Compound & Space group & System & Method & Remark & Result & expt. \\
\hline
Cu3Au-type Rh$_3$Hf & - & at a pressure of 4 GPa & PBE & - & cell volume per atom 15 Å³ per atom & Rh3Hf (Pm-3m) at ambient pressure: volume 14.96 Å³/atom (diffraction) \\
tetragonal CdTl$_2$GeTe$_4$ & I$\bar{4}$2m, tetragonal & uniaxial strain ε = -2% along [001] & PET-MAD-S 1.6 (machine-learned potential) & - & cell volume per atom 33 Å³ per atom & unstrained CdTl2GeTe4 (I-42m): volume 31.08 Å³/atom (175 K, diffraction) \\
Nb4GeC3 & P-43m & - & LDA & without LO-TO splitting & highest-frequency Γ mode without LO–TO splitting 653 cm⁻¹ & - \\
trigonal Al$_4$TeSe$_2$S & P3m1, trigonal & - & PBE+D3 & - & enthalpy of formation -0.7 eV/atom & - \\
cubic aluminum nitride & Fm$\bar{3}$m, cubic & - & PET-MAD-S 1.6+D3(BJ) (machine-learned potential) & - & cell volume per atom 8 Å³ per atom & AlN (P63mc): volume 10.43 Å³/atom (diffraction) \\
La2ScAlO6 & I4/m & - & PBEsol & - & conduction-band effective mass 0.68 m₀ & - \\
cubic ordered PbTe$_{0.75}$Se$_{0.25}$ & Pm$\bar{3}$m, cubic & uniaxial strain ε = -2% along [110] & PET-MAD-S 1.6 (machine-learned potential) & - & cell volume per atom 34 Å³ per atom & - \\
trigonal germanium carbide & P3m1, trigonal & - & r2SCAN & - & hole effective mass (harmonic mean over directions) 0.437 m₀ & - \\
BaPO3 & P21/c & -1.5% uniaxial strain along [100] & PBEsol & - & cell parameter a 6.086 angstrom; b 6.819 angstrom; unit-cell parameter c 9.928 angstrom; ρ 4.127 g/cm³; ⟨d$_{NN}$⟩ 1.774 angstrom; shortest center-to-vertex distance in the Ba coordination polyhedron 2.702 angstrom & - \\
hexagonal SnNbSe$_2$Te$_2$ & P$\bar{6}$m2, hexagonal & at a pressure of 3 GPa & PBEsol & - & electronic density of states near the Fermi level (within about 0.2 eV) 0.502 states/eV per atom & - \\
rhombohedral SnSi$_4$C$_3$Ge$_2$ & R3m, rhombohedral & - & GFN1-xTB (tight binding) & - & electronic density of states near the Fermi level (within about 0.2 eV) 0.165 states/eV per atom & - \\
tetragonal InBSb$_2$ & P$\bar{4}$m2, tetragonal & +1% biaxial strain parallel to (100) & PBEsol & - & cell volume per atom 26 Å³ per atom & - \\